Calculated properties

In experiments on GaTe0.5Se0.5 (alloy, monoclinic, C2/m), the band gap is 1.8 eV (nanostructure, photoluminescence).
Q: What does PBE0@PBE give for an ultrathin sheet of Ga2TeSe (space group P-3m1) (3-layer slab)?
A: The calculated lowest direct bandgap is 2.060 eV.

Task: estimate the DFT (PBE) result for the Sr2HfSnO6 (1 0 0) surface (space group I4/m) (8.7 Å thick layer).
Answer: calculated lowest direct bandgap 2.466 eV

Measurements on bulk LiInTe2 (tetragonal, I-42d) find a band gap of 1.5 eV (direct).
Q: What does DFT (PBE) give for the chalcopyrite lithium indium telluride (1 1 0) surface (6.9 Å thick layer)?
A: The calculated lowest direct bandgap is 1.661 eV.

In the lab, AlN (P63mc) shows a band gap of 6.28 eV (hexagonal, 0 K).
Q: What does PBEsol+D3(BJ) give for wurtzite AlN (space group P63mc)?
A: The calculated lowest direct bandgap is 4.129 eV.